Calculated properties

Task: estimate the optB86b-vdW result for yttrium monocarbide in No. 12.
Answer: average volume per atom 17.8 A^3/atom

Task: estimate the r2SCAN meta-GGA result for W7Cr in No. 229.
Answer: average volume per atom 15.4 A^3/atom

Q: What does r2SCAN meta-GGA give for barium disulfide in No. 15?
A: The average volume per atom is 29.8 A^3/atom.
Experimentally, it has a volume of 29.04 Å³/atom (diffraction).

Q: What does r2SCAN meta-GGA give for HfNbSn in I4/mmm?
A: The average volume per atom is 20.9 A^3/atom.

Task: estimate the r2SCAN meta-GGA result for TaIrSi in No. 62.
Answer: average volume per atom 14.7 A^3/atom
In experiments on it, the volume is 14.64 Å³/atom (diffraction).

Task: estimate the r2SCAN meta-GGA result for Sr4Zn3GaH4 in No. 6.
Answer: average volume per atom 22.1 A^3/atom

Task: estimate the r2SCAN meta-GGA result for arsenic monoselenide in No. 14.
Answer: average volume per atom 29.3 A^3/atom
Experiment gives it a volume of 26.68 Å³/atom (diffraction).

Q: What does r2SCAN meta-GGA give for ZrPd15In4 in No. 123?
A: The average volume per atom is 16.0 A^3/atom.

Task: estimate the r2SCAN+rVV10 result for CuVO3 in No. 15.
Answer: average volume per atom 11.7 A^3/atom

Task: estimate the r2SCAN meta-GGA result for Sr2ZnGeSi2 in No. 194.
Answer: average volume per atom 23.8 A^3/atom

Q: What does r2SCANh give for AgHg2GaSe4 in No. 121?
A: The average volume per atom is 27.0 A^3/atom.

Task: estimate the r2SCAN meta-GGA result for NaHfSe2 in No. 166.
Answer: average volume per atom 22.1 A^3/atom